Simulation summary

MgZn3Te4 [I-42m], +1.6% uniaxial strain along [110]; HSE06@PBE; calculated VBM–CBM gap: 2.25 eV [expt.: unstrained MgZn3Te4 (alloy, F-43m): band gap = 2.4 eV (UV-vis-NIR transmittance)]